First-principles data

At the PBEsol level, Bi2FeAlO6 (R3) (+2% biaxial strain in the (0001) plane) (remark: not the ground state) shows a maximum local spin moment of 3.945 μB and a mean in-plane stress (negative in compression) of 6.521 GPa.
At the MS2 level, a 2D sheet of MnBiSbTe₄ shows a maximum local spin moment of 4.202 μB.
At the PBE level, Li₂Sr₄Mn₃P₆ (Cmcm) shows a maximum local spin moment of 3.880 μB.
According to RPBE, Fe₂IrPd (P4/mmm) (+0.8% biaxial strain in the (001) plane) has a maximum local spin moment of 2.889 μB.
According to PW91, VCr₂AlO₆ (R3) (+2% biaxial strain in the (0001) plane, other dimensions held) (remark: not the ground state) has a maximum local spin moment of 2.930 μB.
At the BLYP level, MgMn₂Se₃ (Cmcm) shows a maximum local spin moment of 4.092 μB.
According to PBE, AgInV₂O₆ (P4/mmm) (remark: doubtful) has a maximum local spin moment of 0.522 μB.
At the r2SCAN level, Rb₃ScV₂O₈ (P3̄m1) shows a maximum local spin moment of 0.000 μB.
According to LDA, CdCl2-type nickelous chloride has a maximum local spin moment of 1.417 μB. Experiment gives it an ordered moment of 2.11 μB (for Ni).
At the PBEsol level, NiBi₂PbO₆ (R3) shows a maximum local spin moment of 1.505 μB.
At the PBE level, MgCoGa₄ (I4/mcm) shows a maximum local spin moment of 0.000 μB.
At the PBEsol level, Fe3Al (P63/mmc) (at 12 GPa) shows a maximum local spin moment of 2.045 μB and a H − H(Fm3̄m) of 38.01 meV per atom. In the lab, Fe3Al (Fm-3m) at ambient pressure shows an ordered moment of 2.18 μB (for Fe).
According to PBE, Ti₄Rh₅Ni (P4/mmm) (remark: doubtful) has a maximum local spin moment of 0.230 μB.
According to HSE06, BiRuLa2O6 (R3) has a maximum local spin moment of 0.830 μB.
At the PBEsol level, CuAlCr₄S₈ (F4̄3m) shows a maximum local spin moment of 2.678 μB. Measurements on it find an ordered moment of 2.2 μB (for Cr, 2 K, powder neutron diffraction).
At the r2SCAN level, Ba4AlFeNb2O12 (Amm2) shows a maximum local spin moment of 4.081 μB.
At the SCAN level, SrCaRu₂O₆ (P4/mmm) shows a maximum local spin moment of 1.417 μB.
According to PBEsol+U, cubic double perovskite Sr2MnMoO6 (Fm-3m) has a maximum local spin moment of 4.494 μB. Experimentally, Sr2MnMoO6 (P21/c) has an ordered moment of 4.17 μB (for Mn, 1.8 K, neutron powder diffraction).
At the r2SCAN+rVV10 level, cubic perovskite lanthanum cobaltate (at 5 GPa) (remark: doubtful) shows a maximum local spin moment of 1.507 μB.
According to PBE+U, CsMnZn₃F₉ (P6̄c2) has a maximum local spin moment of 4.680 μB.
At the mBJ level, Ba₂LaRuO₆ (C2/m) shows a maximum local spin moment of 2.123 μB. As measured, it has an ordered moment of 1.96 μB (for Ru, give or take 0.1, by neutron diffraction).
At the PBE level, Sr₂MnTeO₆ (I4/m) shows a maximum local spin moment of 4.823 μB.
According to HSE06, GdOBr (P4/nmm) (-3% biaxial strain in the (001) plane, other dimensions held) has a maximum local spin moment of 6.846 μB.
At the HSE06 level, ZnCoNiO4 (Imma) shows a maximum local spin moment of 0.926 μB.
At the vdW-DF2 level, a sheet of MnNi2Cl6 shows a maximum local spin moment of 4.629 μB.
At the HSE06 level, Sr₂FeO₃Cl (P4/nmm) (spins ferromagnetic) shows a maximum local spin moment of 4.156 μB. In experiments on Sr2FeO3Cl (P4/nmm), the ordered moment is 3.929 μB (for Fe, 4 K, neutron powder diffraction).
At the PBE level, VMn₂As₁₂ (C2/c) shows a maximum local spin moment of 0.950 μB.
According to WC, BaFeF₄ (Cmc2₁) (spins alternating (001) planes) has a maximum local spin moment of 3.590 μB and an energy relative to the ferromagnetically initialized state of -9.70 meV per Fe atom. In the lab, BaFeF4 (Cmc21) shows an ordered moment of 4.1 μB (for Fe, 4.2 K).
At the PBE+U level, Cs₂Co₂Ga₂O₇ (C2/m) shows a maximum local spin moment of 2.920 μB.
At the AM05 level, Mn₂SeTe (Cm) shows a maximum local spin moment of 4.292 μB.
At the r2SCAN level, NaNiMo2O8 (P2/c) shows a maximum local spin moment of 1.940 μB.
At the PBE+U level, Cu₄V₃SbO₈ (C2/m) shows a maximum local spin moment of 1.940 μB.